Crystal; Symmetry; Theory; Result; experiment
CsPF6; Fm-3m; r2SCAN0; ΔE_f -3.11 eV/atom; -
Ca3LaCu; Cmcm; r²SCAN; average volume per atom 34.9 Å³/atom; -
Os2HfIn; Fm-3m; r²SCAN; magnetic moment per atom 0.00 μB/atom; -
B4O5F2; P1; r2SCAN+rVV10; ΔE_f -2.66 eV/atom; -
cubic fluoroperovskite NaBeF3; -; r²SCAN; magnetic moment per atom 0.00 μB/atom; -
Mn3Fe9B2P4; P-62m; GGA-PBE; ΔE_f -0.43 eV/atom; -
LaPd2Al3; P6/mmm; r²SCAN; ΔE_f -0.88 eV/atom; -
W3Te2S15; P1; r2SCAN+rVV10; average volume per atom 24.9 Å³/atom; -
Sc3Pt3AlSi2; P-62m; GGA-PBE; average volume per atom 16.7 Å³/atom; -
Rb2TlSb; Fm-3m; r2SCAN+rVV10; average volume per atom 38.4 Å³/atom; -
BaHgO2; P63/mmc; r2SCAN+rVV10; average volume per atom 23.4 Å³/atom; BaHgO2 (P6322): volume = 20.59 Å³/atom (diffraction)
LiMgTi4Pd4; P4/mmm; r²SCAN; ΔE_f -0.55 eV/atom; -